{"compound": "RuCo2NiIrAl5", "space_group": "No. 38", "method": "r²SCAN+rVV10", "magnetic moment per atom [μ_B/atom]": 0.07}
{"compound": "MnRh2In", "space_group": "P4/mmm", "system": "-1% biaxial strain in the (001) plane", "method": "rMS-RPBEl", "magnetic moment per atom [μ_B/atom]": 1.13}
{"compound": "Ti3Co5", "space_group": "Cmmm", "method": "r2SCAN meta-GGA", "magnetic moment per atom [μ_B/atom]": 0.24}
{"compound": "Co4PtRh3", "space_group": "No. 160", "method": "DFT (PBEsol)", "magnetic moment per atom [μ_B/atom]": 0.95}
{"compound": "Lu2Mn2O3Se2", "space_group": "No. 139", "system": "on the lattice of Lu2Fe2O3Se2", "method": "r2SCAN meta-GGA", "magnetic moment per atom [μ_B/atom]": 1.09}
{"compound": "Au4MnTe4", "space_group": "No. 121", "method": "HSE06 hybrid DFT", "magnetic moment per atom [μ_B/atom]": 0.46}
{"compound": "BaLaFeTaO6", "space_group": "I-4", "system": "-2.4% uniaxial strain along [100], other dimensions held", "method": "DFT (PBEsol)", "magnetic moment per atom [μ_B/atom]": 0.40}
{"compound": "CuAgIrBr6", "space_group": "No. 146", "system": "-1.2% biaxial strain in the (0001) plane", "method": "rVV10", "remark": "doubtful: the smearing may have much effect on the result", "magnetic moment per atom [μ_B/atom]": 0.10}
{"compound": "FeCoSn", "space_group": "No. 194", "method": "PBEsol+SOC", "magnetic moment per atom [μ_B/atom]": 1.03, "lab value": "saturation moment per atom 0.98 μB (polycrystal, 5 K, SQUID magnetometry)"}
{"compound": "PtPd3Fe4", "space_group": "No. 139", "system": "spins alternating (001) planes", "method": "DFT (PBEsol)", "magnetic moment per atom [μ_B/atom]": 0.00}
{"compound": "Ti3NbCo4", "space_group": "No. 166", "method": "PBEsol+SOC", "magnetic moment per atom [μ_B/atom]": 0.08}
{"compound": "MoMn3Pd12", "space_group": "P4/mmm", "system": "at 3 GPa", "method": "r2SCAN meta-GGA", "magnetic moment per atom [μ_B/atom]": 0.90}
{"compound": "CoPd5Ni6", "space_group": "No. 25", "method": "vdW-DF2", "magnetic moment per atom [μ_B/atom]": 0.58}
{"compound": "PrCoC2", "space_group": "No. 9", "method": "PBEsol+SOC", "magnetic moment per atom [μ_B/atom]": 0.46}
{"compound": "Fe14AlSn", "space_group": "No. 65", "system": "+1% biaxial strain in the (010) plane", "method": "DFT (PBEsol)", "magnetic moment per atom [μ_B/atom]": 1.89}
{"compound": "TiPt6Ge6", "space_group": "No. 191", "method": "MS1", "magnetic moment per atom [μ_B/atom]": 0.09}
{"compound": "FeNb2TeS5", "space_group": "Cm", "method": "r²SCAN+rVV10", "magnetic moment per atom [μ_B/atom]": 0.27}
{"compound": "CaMnO2", "space_group": "No. 123", "method": "DFT-LDA", "remark": "not the ground state", "magnetic moment per atom [μ_B/atom]": 0.83}
{"compound": "RbIn2TiCl6", "space_group": "No. 146", "system": "-1.5% biaxial strain in the (0001) plane", "method": "r2SCAN meta-GGA", "magnetic moment per atom [μ_B/atom]": 0.10}
{"compound": "FeCoAs", "space_group": "No. 189", "method": "DFT-LDA", "magnetic moment per atom [μ_B/atom]": 0.71}
{"compound": "CoAu4Mg3", "space_group": "I4/mmm", "method": "r2SCAN meta-GGA", "magnetic moment per atom [μ_B/atom]": 0.24}
{"compound": "PuCo3", "space_group": "No. 166", "system": "+1.5% biaxial strain in the (0001) plane", "method": "PBEsol+SOC", "remark": "doubtful", "magnetic moment per atom [μ_B/atom]": 0.31}
{"compound": "Pt5Ni", "space_group": "No. 123", "system": "spins ferromagnetic", "method": "DFT-LDA", "remark": "doubtful", "magnetic moment per atom [μ_B/atom]": 0.09}
{"compound": "Sc2Co3Ir3B4", "space_group": "P6/mmm", "method": "r2SCAN meta-GGA", "magnetic moment per atom [μ_B/atom]": 0.15}
{"compound": "HoSb2O4Cl", "space_group": "No. 123", "method": "r2SCAN meta-GGA", "magnetic moment per atom [μ_B/atom]": 0.50}
{"compound": "Zn2CrS4", "space_group": "No. 39", "method": "rev-vdW-DF2", "magnetic moment per atom [μ_B/atom]": 0.29}
{"compound": "CrGaBr2F", "space_group": "P4/mmm", "system": "spins alternating (100) planes", "method": "DFT (PBEsol)", "magnetic moment per atom [μ_B/atom]": 0.00}
{"compound": "FeIr3", "space_group": "No. 221", "system": "+1.5% uniaxial strain along [110]", "method": "r2SCAN meta-GGA", "magnetic moment per atom [μ_B/atom]": 0.00}
{"compound": "Fe2Pt3Pd2", "space_group": "No. 12", "system": "on the lattice of Fe2Pt3Ni2", "method": "optPBE-vdW", "magnetic moment per atom [μ_B/atom]": 0.96}
{"compound": "Al5MoRh4", "space_group": "No. 123", "system": "on the lattice of Ti5MoRh4", "method": "DFT (PBEsol)", "magnetic moment per atom [μ_B/atom]": 0.08}
{"compound": "FeCo5Ga4", "space_group": "No. 123", "system": "+0.8% biaxial strain in the (100) plane", "method": "r2SCAN meta-GGA", "magnetic moment per atom [μ_B/atom]": 0.62}
{"compound": "V2MnRu3", "space_group": "No. 123", "method": "WC", "remark": "not the ground state", "magnetic moment per atom [μ_B/atom]": 0.70}